Calculated properties

Within DFT (LDA), ordered Hf<sub>0.2</sub>Zr<sub>0.8</sub>O<sub>2</sub> (space group I4/m, No. 87) (+0.75% biaxial strain in the (001) plane) (remark: doubtful: the result may have an error that comes from the set-up or the analysis) is found to have an electron effective mass of 0.77 electron masses.

O<sub>5</sub>SbTa (space group Pm, No. 6) (+1.2% uniaxial strain along [010]) was studied in DFT-PBEsol, where its uniaxial stress, positive in tension equals 6.484 GPa.

Within DFT-PBEsol, C<sub>2</sub>InNb (space group P6<sub>3</sub>mc, No. 186) (-3% biaxial strain in the (0001) plane) is found to have a strain normal to the (0001) plane of 3.125 %.

Within DFT-r2SCAN, TiVO4 (space group Pmmm) is found to have a calculated band gap of 0.00 eV.

Within DFT-PBE, OV<sub>2</sub> (space group C222, No. 21) is found to have a volume of 11.3 Å³ per atom.

Within DFT-PBEsol, alpha-cristobalite SiO2 (space group P41212) is found to have an energy relative to the C2221 structure of -9.99 meV/atom.

ditantalum pentoxide (space group Cmmm, No. 65) was studied in PET-OMat-S+D3(BJ) (machine-learned potential), where its volume equals 14.0 Å³ per atom. As measured, Ta2O5 (Pmmm) has a volume of 12.73 Å³/atom (diffraction).

Within DFT (LDA), a 2D form of carbon (+3% biaxial strain in its plane) (remark: doubtful) is found to have a work function of 4.73 eV.

FMnN (space group Pmn2<sub>1</sub>, No. 31) (-1% uniaxial strain along [001]) was studied in DFT-PBEsol, where its magnetic moment equals 0.66 μB per atom.

Se<sub>5</sub>TaV (space group I4mm, No. 107) (at 1.5 GPa) was studied in DFT (LDA), where its calculated band gap equals 0.00 eV.

Within DFT-PBE, Mg2TiZrO6 (space group R3) is found to have a volume of 11.4 Å³ per atom.

hexagonal diamond elemental silicon (space group P6<sub>3</sub>/mmc, No. 194) was studied in GW (G₀W₀@PBE), where its calculated band gap equals 0.98 eV. In the lab, Si (P63/mmc) shows a band gap of 1.2 eV (4-layer polytype, optical transmission).

1T-stannic selenide (at 8 GPa) was studied in r2SCAN+rVV10 (remark: without LO-TO splitting), where its highest zone-center phonon equals 263 cm⁻¹.

Within DFT-PBEsol, Ge<sub>2</sub>SeSn<sub>4</sub>Te<sub>5</sub> (space group P3m1, No. 156) (-3% biaxial strain in the (0001) plane) is found to have a volume of 27.9 Å³ per atom.

Within MACE-MPA-0 (machine-learned potential), Ni<sub>3</sub>Pb<sub>4</sub>Pt (space group R3m, No. 160) is found to have a lowest optical phonon at the zone centre (negative if imaginary) of -60.95 cm⁻¹.

Within MACE-MPA-0 (machine-learned potential), Ce2HfO6 (space group Immm) is found to have a formation energy of -3.60 eV per atom.

CsCl-type RhIn (space group Pm-3m) was studied in MACE-MPA-0 (machine-learned potential), where its shear modulus (Hill average) equals 46.77 GPa, its Young's modulus (Hill average) equals 126.5 GPa, its elastic constant C11 equals 172.8 GPa, its elastic constant C12 equals 127.1 GPa, its elastic constant C44 equals 75.25 GPa and its Poisson's ratio (Hill average) equals 0.352.

C<sub>2</sub>SiW (space group P3m1, No. 156) (+0.5% uniaxial strain along [11-20]) was studied in DFT-r2SCAN, where its calculated band gap equals 0.00 eV.

CdFH<sub>3</sub>Mg (space group Amm2, No. 38) was studied in DFT-PBEsol (remark: without LO-TO splitting), where its highest zone-center phonon equals 1420 cm⁻¹.

ordered In<sub>0.25</sub>Ga<sub>0.75</sub>Se<sub>0.75</sub>S<sub>0.25</sub> (space group P3m1, No. 156) (at 3 GPa) was studied in HSE06@PBE, where its calculated band gap equals 1.41 eV.

Within HSE06@PBE, SnSiO4 (space group Pc) (+4.5% biaxial strain in the (001) plane, other dimensions held) is found to have a calculated smallest direct gap of 5.132 eV.

ordered HfS<sub>1.5</sub>Se<sub>0.5</sub> (space group P3m1, No. 156) (+3.38% shear strain between [0001] and [11-20]) was studied in DFT-HSE06, where its calculated band gap equals 1.26 eV.

Within PBE+U, CoO<sub>5</sub>Pr<sub>2</sub>Sr (space group I4/mcm, No. 140) is found to have a volume of 14.8 Å³ per atom.

Within DFT-PBEsol, Sb4Se3Te3 (space group C2/m) is found to have a volume of 29.4 Å³ per atom.

Within DFT (LDA), CrMoN2 (space group P-3m1) (-3% biaxial strain in the (10-10) plane) (remark: doubtful) is found to have a calculated band gap of 0.00 eV.

Within DFT (LDA), Ag2In2GeS6 (space group Cc) is found to have a hole mass (harmonic mean over directions) of 0.890 m_e.

Within DFT-PBEsol, GaRu<sub>2</sub> (space group Cmmm, No. 65) (on the lattice of Fe2Ga) is found to have a mean distance to the nearest neighbour of 2.391 Å and a mean distance from the Ru site to its 11 nearest neighbours of 2.538 Å.

Within CHGNet 0.3.0+D3(BJ) (machine-learned potential), hafnium trisulphide (space group P2<sub>1</sub>/m, No. 11) is found to have a volume of 19.5 Å³ per atom.

Within CHGNet 0.3.0 (machine-learned potential), BaO<sub>2</sub>SSn (space group P4/mmm, No. 123) is found to have a volume of 18.6 Å³ per atom.

ordered ZrGe<sub>0.5</sub>Si<sub>0.5</sub>O<sub>4</sub> (space group C2/m, No. 12) was studied in HSE06@PBE, where its calculated smallest direct gap equals 3.281 eV.

ordered Cd<sub>0.75</sub>Zn<sub>0.25</sub>Se (space group Pm, No. 6) (at 4 GPa) was studied in CHGNet 0.3.0 (machine-learned potential), where its volume equals 26.2 Å³ per atom.

Within Stillinger-Weber (force field), CdHgZn2S4 (space group Cm) is found to have a shear modulus (Hill average) of 32.73 GPa, a Young's modulus (Hill average) of 86.75 GPa, a Poisson's ratio (Hill average) of 0.326, a longitudinal speed of sound in a polycrystal of 4.868 km/s, a transverse speed of sound in a polycrystal of 2.476 km/s and an elastic Debye temperature of 293.8 K.